Simulation summary

NiCu2Zn in P4/mmm, No. 123 (+0.8% biaxial strain parallel to (001)) was studied in DFT-PBEsol, where its calculated bandgap energy equals 0.00 eV. Within LDA (VWN), In2AlP3 in I-4m2, No. 119 is found to have a calculated bandgap energy of 1.08 eV. Within DFT-r2SCAN, Sr2NiTeO6 in I4/m (+1% uniaxial strain along [001]) (remark: not the ground state) is found to have a calculated bandgap energy of 1.82 eV. In experiments on Sr2NiTeO6 (C2/m), the optical gap is 3.97 eV (at room temperature, by diffuse reflectance, on a powder). vacancy-ordered double perovskite Cs2TeCl6 in Fm-3m was studied in GW (G₀W₀@PBE), where its calculated bandgap energy equals 4.22 eV. Experiment gives Cs2TeCl6 (Fm-3m) an optical gap of 2.51 eV (powder, optical absorption edge). Within DFT-r2SCAN, TiCrC2 in R-3m (-0.8% biaxial strain in the (11-20) plane) is found to have a calculated bandgap energy of 0.00 eV. Within GW (G₀W₀@PBE), ordered Ge0.25Si0.75O2 in C2/m, No. 12 is found to have a calculated bandgap energy of 6.59 eV. A freestanding sheet of ordered GaSe0.5S0.5 (-1% in-plane biaxial strain) was studied in RPBE, where its calculated bandgap energy equals 2.16 eV. low cristobalite (silica) was studied in DFT-HSE06, where its calculated bandgap energy equals 7.57 eV. As measured, SiO2 (phase not stated) has a band gap of 9.0 eV (300 K). Within vdW-DF-cx, ordered IrGe0.25Si0.75 in R3, No. 146 (fixed Co4GeSi3 cell) is found to have a calculated bandgap energy of 0.00 eV. Within PBE0@PBE, ordered WS0.25Se1.75 in P3m1, No. 156 (+1.6% biaxial strain parallel to (0001)) is found to have a calculated bandgap energy of 1.76 eV. Within LAK, RhCo3 in R-3m, No. 166 is found to have a calculated bandgap energy of 0.00 eV. Within PBE+D4, ordered Mg0.125Cd0.125Zn0.75O in Cm, No. 8 is found to have a calculated bandgap energy of 0.86 eV. Within HSE06@PBE, Rb4ZrSe4 in P-43m, No. 215 is found to have a calculated bandgap energy of 3.61 eV. W2Mo2SeTe7 in P3m1 was studied in optB88-vdW, where its calculated bandgap energy equals 0.40 eV. GeSi5 in Amm2, No. 38 was studied in DFT-HSE06, where its calculated bandgap energy equals 0.96 eV. Within HSE06@PBE, LaYAl2O6 in P4/mmm, No. 123 (shear strain of +0.75% between the [110] and [001] directions) is found to have a calculated bandgap energy of 4.85 eV.